Simulation summary

## NaBaCdAs (P4/nmm)
r²SCAN results
remark: without LO-TO splitting
highest optical phonon frequency at Γ: 145 cm^-1

## BaGa2B2Se7 (R32)
GGA-PBEsol results
remark: without LO-TO splitting
highest optical phonon frequency at Γ: 738 cm^-1

## Ac2NOCl (P3m1)
SevenNet-l3i5 (machine-learned potential) results
remark: without LO-TO splitting
highest optical phonon frequency at Γ: 420 cm^-1

## YGeNO2 (Imma)
SevenNet-l3i5+D3(BJ) (machine-learned potential) results
remark: without LO-TO splitting
highest optical phonon frequency at Γ: 776 cm^-1

## Ru3Rh2NiAl2 (P4/mmm)
PET-OMat-S (machine-learned potential) results
remark: without LO-TO splitting
highest optical phonon frequency at Γ: 324 cm^-1

## ordered In0.2Al0.8P0.8As0.2 (Imm2)
SevenNet-l3i5 (machine-learned potential) results
remark: without LO-TO splitting
highest optical phonon frequency at Γ: 416 cm^-1

## Fe6CoPt2Mn (P4mm)
SevenNet-0 (machine-learned potential) results
remark: without LO-TO splitting
highest optical phonon frequency at Γ: 312 cm^-1

## TaRuFeAl (F-43m)
GGA-PBEsol results
remark: without LO-TO splitting
highest optical phonon frequency at Γ: 322 cm^-1

## Sr2SeI2 (R-3m)
BEEF-vdW results
remark: without LO-TO splitting
highest optical phonon frequency at Γ: 156 cm^-1

## C5H5NO3S (P21/c), at p = 6 GPa
HSE06+D3(BJ) results
remark: without LO-TO splitting
highest optical phonon frequency at Γ: 3349 cm^-1

## Ni4SnSb (P4mm)
SevenNet-l3i5 (machine-learned potential) results
remark: without LO-TO splitting
highest optical phonon frequency at Γ: 231 cm^-1

## ordered Ba0.5Sr0.5Mg2O3 (C2/m)
PET-OMat-S (machine-learned potential) results
remark: without LO-TO splitting
highest optical phonon frequency at Γ: 555 cm^-1

## ZrInAl2 (P4/mmm)
GGA-PBEsol results
remark: without LO-TO splitting
highest optical phonon frequency at Γ: 293 cm^-1

## Nb2RuTi3 (P63/mmc)
PET-OMat-S (machine-learned potential) results
remark: without LO-TO splitting
highest optical phonon frequency at Γ: 410 cm^-1

## Mg3Au4Ga (P4/mmm)
HSE results
remark: without LO-TO splitting
highest optical phonon frequency at Γ: 259 cm^-1

## Co7Pd2 (P-31m)
PET-OMat-S (machine-learned potential) results
remark: without LO-TO splitting
highest optical phonon frequency at Γ: 270 cm^-1

## ZrPdSi (P63mc)
GGA-PBEsol results
remark: without LO-TO splitting
highest optical phonon frequency at Γ: 325 cm^-1

## C22H18O2 (P-1), at p = 2 GPa
CHGNet 0.3.0+D3(BJ) (machine-learned potential) results
remark: doubtful: it relaxed to a cell whose proportions differ from the given one's by over 8%; without LO-TO splitting
highest optical phonon frequency at Γ: 3189 cm^-1

## Ca2Au2Cu3 (C2/m)
PET-MAD-S 1.6 (machine-learned potential) results
remark: without LO-TO splitting
highest optical phonon frequency at Γ: 213 cm^-1

## Na9PTe3 (Pm-3m)
r²SCAN results
remark: without LO-TO splitting
highest optical phonon frequency at Γ: 263 cm^-1

## ScIrCo2 (P4/mmm)
GGA-PBEsol results
remark: without LO-TO splitting
highest optical phonon frequency at Γ: 298 cm^-1

## Au2TeBr6 (R-3)
rev-vdW-DF2 results
remark: without LO-TO splitting
highest optical phonon frequency at Γ: 177 cm^-1

## Ag2NiSiTe4 (I-42m)
MACE-MPA-0 (machine-learned potential) results
remark: without LO-TO splitting
highest optical phonon frequency at Γ: 275 cm^-1

## TiMnCoPt (Pmmm)
r²SCAN results
remark: doubtful: it relaxed to a cell whose proportions differ from the given one's by over 8%; without LO-TO splitting
highest optical phonon frequency at Γ: 278 cm^-1

## C4H3N3 (Pc), at p = 6 GPa
r2SCAN+D3(BJ) results
remark: doubtful; without LO-TO splitting
highest optical phonon frequency at Γ: 3309 cm^-1

## NaYSSe (R3m)
SevenNet-l3i5 (machine-learned potential) results
remark: without LO-TO splitting
highest optical phonon frequency at Γ: 251 cm^-1

## RbPb2F5 (I4/mmm)
r2SCAN+rVV10 results
remark: without LO-TO splitting
highest optical phonon frequency at Γ: 363 cm^-1

## LiUFe4As4 (Cmmm)
GGA-PBEsol results
remark: without LO-TO splitting
highest optical phonon frequency at Γ: 346 cm^-1

## CaCuAs (I41md)
PET-MAD-S 1.6 (machine-learned potential) results
remark: without LO-TO splitting
highest optical phonon frequency at Γ: 226 cm^-1

## B1 YN, biaxially strained by +0.8% in the (110) plane
HSE results
remark: without LO-TO splitting
highest optical phonon frequency at Γ: 213 cm^-1

## CO2 (P42/mnm)
r2SCAN+D3(BJ) results
remark: without LO-TO splitting
highest optical phonon frequency at Γ: 2371 cm^-1
measured: CO2 (alpha-CO2 (cubic), Pa-3): highest zone-centre phonon = 2344 cm⁻¹ (film, 65 K, infrared transmission spectroscopy)

## ordered GaSe0.5S0.5 (R3m), biaxially strained by +2% in the (0001) plane, cell otherwise fixed
r2SCAN+D3(BJ) results
remark: without LO-TO splitting
highest optical phonon frequency at Γ: 329 cm^-1
measured: unstrained GaSe0.5S0.5 (alloy, layered hexagonal, P63/mmc): highest zone-centre phonon = 340 cm⁻¹ (Raman spectroscopy)